Simulation summary

With PBE0, we obtain for BCT-OZn a calculated band gap of 3.17 eV. As measured, OZn (P63mc) has a band gap of 3.2 eV (300 K). Calculations on B2Co3Pd (Fmm2) (spins antiparallel between neighbouring (100) planes) with PBE yield a density of states within about 0.4 eV of the Fermi level of 1.200 states/eV per atom and a largest spin moment on one atom of 0.823 μB. With MACE-MPA-0 (machine-learned potential), we obtain for Li2TaNbS6 (R3) (remark: without LO-TO splitting) a top optical phonon of 432 cm⁻¹. Calculations on L12 TiZn3 (Pm-3m) (on the lattice of TiPd3) with optB88-vdW yield a density of states within about 0.2 eV of the Fermi level of 0.828 states/eV per atom, a mean Fermi velocity of 3.414 10⁵ m/s, a shear modulus (Hill average) of 54.92 GPa, a Young's modulus (Hill average) of 140.9 GPa, an elastic constant C11 of 145.2 GPa and an elastic constant C12 of 89.28 GPa. Calculations on Cd2SnTe3 (I4/mmm) with PBE yield a calculated band gap of 0.00 eV. With PBE, we obtain for Zn4S2SeTe (Pmm2) (-1% biaxial strain in the (010) plane) a calculated smallest direct gap of 1.203 eV. With PBE, we obtain for ordered SnS0.25Se0.75 (P4/mmm) (constrained to the Pb4SSe3 lattice) a lowest optical phonon at the zone centre (negative if imaginary) of -101.6 cm⁻¹. Calculations on beta-Ga2O3 (C2/m) ((010) in-plane biaxial strain of +0.75%) with PBEsol yield a volume of 10.7 Å³ per atom. Measurements on unstrained Ga2O3 (C2/m) find a volume of 10.44 Å³/atom (273 K, diffraction). Calculations on Se3W (P4/nmm) with PBE yield a volume of 38.0 Å³ per atom. With PBEsol, we obtain for FeO6Sr2Ta (P4/mmm) (ε_[100] = -0.8%, uniaxial) (remark: doubtful) an energy relative to the unstrained cell of 0.818 meV/atom and a uniaxial stress, positive in tension of -2.636 GPa. Calculations on NbMoN2 (Imm2) (+3% biaxial strain in the (001) plane) with PBE yield a calculated band gap of 0.00 eV. With PBE, we obtain for CZr (P6_3mc) a density of 5.228 g/cm³, a mean distance to the nearest neighbour of 2.193 Å, a lattice constant a of 3.647 Å, a lattice constant c of 17.08 Å and a mean distance from the Zr site to its 4 nearest neighbours of 2.202 Å. Experimentally, CZr (fcc, Fm-3m) has a density of 6.56 g/cm³. With PBE, we obtain for ordered Sn0.5Ge0.2Si0.3 (R3m) (uniaxial strain ∥ [0001]: +3%, transverse dimensions constant) a mean distance to the nearest neighbour of 2.587 Å, a shortest distance from Sn to its first shell of neighbours of 2.657 Å and a longest distance from Sn to its first shell of neighbours of 2.946 Å. Calculations on As3Ga2In (P3m1) with PET-OMat-S+D3(BJ) (machine-learned potential) yield a bulk modulus of 60 GPa. With revPBE, we obtain for Al2BaHfO6 (P4/mmm) an energy of formation of -2.59 eV per atom. Calculations on MgZn4S5 (R3m) with PBE yield a volume of 20.7 Å³ per atom. Calculations on BiVS4 (P-6m2) (+1.2% uniaxial strain along [1-100]) with LDA yield a density of states within about 0.2 eV of the Fermi level of 0.784 states/eV per atom, a spin polarisation near the Fermi level of -26.90 % and a largest spin moment on one atom of 0.694 μB. Calculations on InAl4Sb5 (R3m) (at 2 GPa) with PBE0 yield a calculated smallest direct gap of 2.264 eV. Calculations on C4HfNbSi2 (P3m1) with PBEsol yield a density of states within about 0.4 eV of the Fermi level of 0.266 states/eV per atom. Calculations on PdAu (I4/mmm) with SCAN (remark: doubtful: it includes the strain energy of another functional's geometry) yield an energy relative to the P4/nmm order of -23.08 meV/atom. Calculations on SeTe2Zn3 (I-4m2) with LDA yield an energy of formation of -0.46 eV per atom. With PBEsol, we obtain for PbPtSTe (R3m) an energy of formation of -0.25 eV per atom. Calculations on N3NbTi2 (P-3m1) with PW91 yield a density of states within about 0.2 eV of the Fermi level of 0.461 states/eV per atom. With r2SCAN, we obtain for Pb2HfZrO6 (I4mm) a calculated band gap of 2.65 eV. Calculations on LiAu3 (I4/mmm) (+2.25% biaxial strain in the (001) plane) with PBE+D3(BJ)+SOC yield a density of states within about 0.2 eV of the Fermi level of 0.276 states/eV per atom and a mean Fermi velocity of 9.662 10⁵ m/s. With LDA, we obtain for Ge2HfO6Zr (P4/mmm) (P = 10 GPa) a calculated band gap of 1.53 eV. Calculations on B2NbO8Ta (I-4m2) with MACE-MPA-0 (machine-learned potential) yield an energy of formation of -2.75 eV per atom. With PBEsol, we obtain for GaInO3 (C2/m) an energy of formation of -1.69 eV per atom. Calculations on S2V (Pa-3) ((001) in-plane biaxial strain of +2%) with PBEsol yield a largest spin moment on one atom of 1.435 μB, an energy relative to the unstrained cell of 8.893 meV/atom and a mean in-plane stress, positive in tension of 4.520 GPa. Calculations on wurtzite BN (+3% (0001) biaxial strain, out-of-plane dimension fixed) with r2SCAN (remark: without LO-TO splitting) yield a top optical phonon of 1106 cm⁻¹. Measurements on unstrained BN (hexagonal, AA' stacking, P63/mmc) find a highest zone-centre phonon of 1367 cm⁻¹ (infrared spectroscopy). With PBEsol, we obtain for CaMgTe2 (P3m1) (+1.2% biaxial strain in the (0001) plane) an energy relative to the unstrained cell of 0.997 meV/atom and a mean in-plane stress, positive in tension of 0.343 GPa. Calculations on InSi2Sr (P4/mmm) (P = 0.5 GPa) with PBE yield a density of states within about 0.2 eV of the Fermi level of 0.438 states/eV per atom.